crystal, symmetry, case, theory, remark, result, measured
TiTaO4, P21/c, "neutral Ta-on-Ti antisite, 36-atom cell", r2SCAN+D3(BJ), -, D(E) averaged from about 0.4 eV below to about 0.4 eV above EF 0.297 states/eV per atom; spin polarization near the Fermi level 50.33 %; net spin magnetisation per cell 6.815 Bohr magnetons; maximum local spin moment 0.766 Bohr magnetons, -
In₃Ag₈, C2/m, "(110) facet, 3.7 Å thick film", DFT (LDA), -, computed energy band gap 0.00 eV, -
Al₅RuTaTi, P4/mmm, "neutral vacancy on the Ru sublattice, periodic cell with 32 atoms", mBEEF, -, D(E) averaged from about 0.4 eV below to about 0.4 eV above EF 0.563 states/eV per atom, -
HfRuPdGa, I-4m2, -, HSEsol, -, D(E) averaged from about 0.2 eV below to about 0.2 eV above EF 0.208 states/eV per atom; avg. Fermi velocity vF 8.622 10⁵ m/s, -
WV2O6, P42/mnm, "(100) surface, 4.6 Å film", DFT-r2SCAN, -, maximum local spin moment 1.516 Bohr magnetons, -
hexagonal GeSb4Te7, P-3m1, "Co substituting for Ge, 1 in 4", DFT (LDA), -, net spin magnetisation per cell 2.933 Bohr magnetons; maximum local spin moment 1.935 Bohr magnetons, -
Pt₅Co, P4/mmm, -, DFT-HSE06, -, computed energy band gap 0.00 eV, -
SnS₂, R3̄m, "W dopant on a Sn site (site 1 of 2), on 1 of 12 sublattice sites", DFT-HSE06, doubtful: it includes the strain energy of another functional's geometry, substitutional energy 0.77 eV, -
Pt₂V₅Ti, P4̄m2, -, DFT-HSE06, -, D(E) averaged from about 0.4 eV below to about 0.4 eV above EF 0.686 states/eV per atom; isotropic shear modulus μ (Hill approximation) 124.7 GPa; Hill Young's modulus EH 318.1 GPa; maximum zone-centre vibrational frequency of the computational cell 374.6 cm-1; excess enthalpy over a mechanical mixture of Pm3̄n Ti₃Pt and Pm3̄n V₃Pt -14.62 meV/atom; Voigt-Reuss-Hill Poisson ratio ν_VRH 0.275, -
2H-WSe₂, -, "Ir dopant on a W site, on 1 of 8 sublattice sites", PET-OMat-S+D3(BJ) (machine-learned potential), -, substitutional energy 2.48 eV, -
BiI, P-1, "neutral I vacancy (site 3 of 4), 32-atom cell", r2SCAN+D3(BJ), -, average outward breathing displacement of the defect's nearest neighbours -0.123 angstrom; maximum displacement of a host atom from its unrelaxed position 0.453 angstrom, -
Ta3B2, P4/mbm, -, HSE12s, -, D(E) averaged from about 0.4 eV below to about 0.4 eV above EF 0.227 states/eV per atom, -
Ag₂BaBSe₄, I4̄2m, "(100) facet, 6.8 Å thick film", DFT-PBEsol, -, D(E) averaged from about 0.2 eV below to about 0.2 eV above EF 0.452 states/eV per atom, -
ZnPSeS₂, -, "neutral Se on the P site in a sheet, relative to the pure elements, supercell of 30 atoms", DFT-r2SCAN, "doubtful: the cell, or its vacuum, may be too small for this result", ΔEf 2.26 eV, -
NbTa₅C₆, P3̄m1, "neutral Ta on the Nb site, relative to the pure elements, supercell of 48 atoms", DFT-PBEsol, -, ΔEf -0.10 eV, -
Al₃AgLa₃Ge₂, P31m, "neutral Ge on the Al site, periodic cell with 27 atoms", r2SCAN+D3(BJ)-ATM+SOC, -, D(E) averaged from about 0.4 eV below to about 0.4 eV above EF 0.401 states/eV per atom, -
Ag₃Ba₅, Fmmm, "neutral vacancy on the Ag sublattice (site 1 of 3), Ba-rich limit, 32-atom supercell", MACE-MPA-0 (machine-learned potential), -, ΔEf 0.21 eV, -
PdSe₆Br₂, P1̄, "S dopant on a Br site, on 1 of 6 sublattice sites", r2SCAN+D3(BJ), -, a-axis length 4.421 angstrom; unit-cell parameter b 7.506 angstrom; c lattice constant 7.898 angstrom; avg. dopant–NN distance 2.193 angstrom; change in average atomic volume -1.161 %, -
Fe₂La₂O₃S₂, I4/mmm, -, DFT-HSE06, -, maximum local spin moment 3.442 Bohr magnetons, "ordered moment 3.3 μB (anti-Sr2MnO2Mn2Sb2 type, tetragonal, for Fe, 1.8 K, neutron powder diffraction)"
Pd₃Pt₄Sb, I4/mmm, "(100) facet, 4.0 Å thick film", DFT-r2SCAN, -, work function φ 5.23 eV, -
ordered ZrIn₀.₅Al₀.₅, Pmmm, "(110) facet, 10.0 Å thick film", DFT-HSE06, -, work function φ 4.16 eV, -
Sc4ZrNi2Bi, Fmmm, -, DFT-r2SCAN, -, a-axis length 9.843 angstrom; unit-cell parameter b 9.846 angstrom; c lattice constant 13.53 angstrom, -
In2Ge, Fm-3m, "(110) surface, 11.9 Å film", DFT-r2SCAN, -, work function φ 4.14 eV, -
BiBaLi, P4/nmm, "(100) facet, 12.4 Å thick film", DFT-HSE06, -, computed lowest direct bandgap 1.226 eV, -